Simulation summary

MS2 gives rock salt PbTe (#225) (remark: without LO-TO splitting) a top optical phonon of 42 cm-1. Experimentally, it has a highest zone-centre phonon of 25.81 cm⁻¹ (rocksalt, single crystal, 100 K, inelastic neutron scattering).
revPBE+D3 predicts that rock salt MnO (#225) (remark: D3 may have made this false; without LO-TO splitting) has a top optical phonon of 169 cm-1. In experiments on it, the highest zone-centre phonon is 267 cm⁻¹ (295 K, infrared reflectivity).
PBE+D3 predicts that Ag2MoO4 (Fd-3m) (remark: D3 may have made this false; without LO-TO splitting) has a top optical phonon of 839 cm-1. In the lab, Ag2MoO4 (Fd-3m) shows a highest zone-centre phonon of 873 cm⁻¹ (powder, micro-Raman).
r2SCANh predicts that kalininite (ZnCr$_{2}$S$_{4}$) (remark: without LO-TO splitting) has a top optical phonon of 393 cm-1.
vdW-DF2 predicts that cubic Co$_{3}$O$_{4}$ (#227) (remark: without LO-TO splitting) has a top optical phonon of 602 cm-1. In the lab, it shows a highest zone-centre phonon of 691 cm⁻¹ (normal cubic spinel, Raman).
r2SCAN predicts that orthorhombic PdSe2 (Pbca) (remark: without LO-TO splitting) has a top optical phonon of 266 cm-1. Experiment gives PdSe2 (Pbca) a highest zone-centre phonon of 271.5 cm⁻¹ (orthorhombic puckered pentagonal layered, 300 K, Raman).
BLYP gives trigonal RbFeMo$_{2}$O$_{8}$ (#164) (remark: without LO-TO splitting) a top optical phonon of 909 cm-1.
r2SCAN+D3 predicts that orthorhombic SbSeI (#62) (remark: without LO-TO splitting) has a top optical phonon of 220 cm-1. As measured, SbSeI (Pnma) has a highest zone-centre phonon of 206 cm⁻¹ (film, Raman scattering).
PBE gives 2H-WSe$_{2}$ (remark: without LO-TO splitting) a top optical phonon of 299 cm-1. As measured, it has a highest zone-centre phonon of 310 cm⁻¹ (resonant Raman scattering).
LDA gives rutile MnF$_{2}$ (remark: without LO-TO splitting) a top optical phonon of 468 cm-1. Experimentally, it has a highest zone-centre phonon of 480.5 cm⁻¹ (rutile, antiferromagnetic, 5 K, Raman scattering).
PBEsol predicts that rock salt RbBr (#225) (remark: without LO-TO splitting) has a top optical phonon of 85 cm-1. As measured, RbBr (Fm-3m) has a highest zone-centre phonon of 88 cm⁻¹ (film, far-infrared transmission).
optB86b-vdW predicts that zinc blende AlP (#216) (remark: without LO-TO splitting) has a top optical phonon of 432 cm-1. When AlP (F-43m) is measured, the zone-centre TO phonon is 54.5 meV, or 440 cm⁻¹ (zincblende).
vdW-DF-cx predicts that rock salt BaO (#225) (remark: without LO-TO splitting) has a top optical phonon of 101 cm-1. As measured, BaO (Fm-3m) has a highest zone-centre phonon of 146 cm⁻¹ (infrared TO mode).
RPBE predicts that scheelite SrWO$_{4}$ (#88) (remark: without LO-TO splitting) has a top optical phonon of 891 cm-1. In the lab, it shows a highest zone-centre phonon of 921 cm⁻¹ (room-temperature Raman scattering).
r2SCAN, harmonic predicts that spinel HgCr$_{2}$S$_{4}$ (remark: without LO-TO splitting) has a top optical phonon of 382 cm-1.
AM05 gives rock salt NiO (remark: without LO-TO splitting) a top optical phonon of 348 cm-1. In experiments on it, the highest zone-centre phonon is 399 cm⁻¹ (at room temperature, by infrared reflectivity, on a single crystal).
BEEF-vdW predicts that monoclinic KPb$_{2}$Cl$_{5}$ (#14) (remark: without LO-TO splitting) has a top optical phonon of 204 cm-1.
BLYP predicts that bismoclite (BiOCl) (remark: it relaxed far from the starting structure; without LO-TO splitting) has a top optical phonon of 483 cm-1.
r2SCAN predicts that Ag2WO4 (Pnn2) (remark: without LO-TO splitting) has a top optical phonon of 890 cm-1. When Ag2WO4 (Fd-3m) is measured, the highest zone-centre phonon is 912 cm⁻¹ (powder, micro-Raman).
PBE+D3 gives wulfenite (PbMoO4) (I41/a) (remark: D3 may have made this false; without LO-TO splitting) a top optical phonon of 862 cm-1. Experiment gives it a highest zone-centre phonon of 866 cm⁻¹ (powder, Raman).
revPBE predicts that diamond-cubic Ge (#227) (remark: without LO-TO splitting) has a top optical phonon of 268 cm-1. Experiment gives Ge (Fd-3m) a highest zone-centre phonon of 300.7 cm⁻¹ (diamond, single crystal, 298 K, Raman scattering).
r2SCAN+rVV10, harmonic predicts that monoclinic GaTe (remark: without LO-TO splitting) has a top optical phonon of 285 cm-1. As measured, it has a highest zone-centre phonon of 280 cm⁻¹ (monoclinic layered, 300 K, Raman spectroscopy).
PET-MAD, harmonic, on a structure that the potential relaxed and DFT didn't gives ferroelectric NaNO$_{2}$ (remark: without LO-TO splitting) a top optical phonon of 1326 cm-1. Experiment gives it a highest zone-centre phonon of 1320 cm⁻¹ (ferroelectric, 298 K, nu1 internal mode, A1; only TO frequencies listed).
r2SCAN+D3 gives trigonal PtSe$_{2}$ (#164) (remark: without LO-TO splitting) a top optical phonon of 228 cm-1.
OFR2 gives Ta$_{4}$AlC$_{3}$ MAX phase (remark: without LO-TO splitting) a top optical phonon of 708 cm-1. As measured, Ta4AlC3 (P63/mmc) has a highest zone-centre phonon of 685 cm⁻¹ (α, highest Raman-active mode, E1g, Raman spectroscopy).
revPBE predicts that rhombohedral CoTiO$_{3}$ (#148) (remark: without LO-TO splitting) has a top optical phonon of 629 cm-1. Experimentally, it has a highest zone-centre phonon of 693 cm⁻¹ (ilmenite, single crystal, 300 K, polarized Raman scattering).
HSEsol gives chalcopyrite-type ZnGeP$_{2}$ (remark: without LO-TO splitting) a top optical phonon of 411 cm-1. As measured, ZnGeP2 (I-42d) has a highest zone-centre phonon of 399 cm⁻¹ (optical phonon spectroscopy).
BEEF-vdW gives 1T-VSe$_{2}$ (remark: without LO-TO splitting) a top optical phonon of 305 cm-1.
rVV10 gives beta-MnS (#216) (remark: without LO-TO splitting) a top optical phonon of 288 cm-1. Experiment gives MnS (rock salt, Fm-3m) a highest zone-centre phonon of 185 cm⁻¹ (infrared reflectance).
revPBE predicts that tetragonal Na$_{3}$SbS$_{4}$ (#114) (remark: without LO-TO splitting) has a top optical phonon of 370 cm-1.
PBEsol, harmonic, on the crystal relaxed again in that predicts that TbPO4 (I41/amd) (remark: without LO-TO splitting) has a top optical phonon of 1035 cm-1. Experiment gives it a highest zone-centre phonon of 1048 cm⁻¹ (295 K, micro-Raman).
MS2 gives rock salt NbC (#225) (remark: without LO-TO splitting) a top optical phonon of 544 cm-1. When it is measured, the zone-centre TO phonon is 17 THz (zone-centre optical mode, TO and LO not distinguished).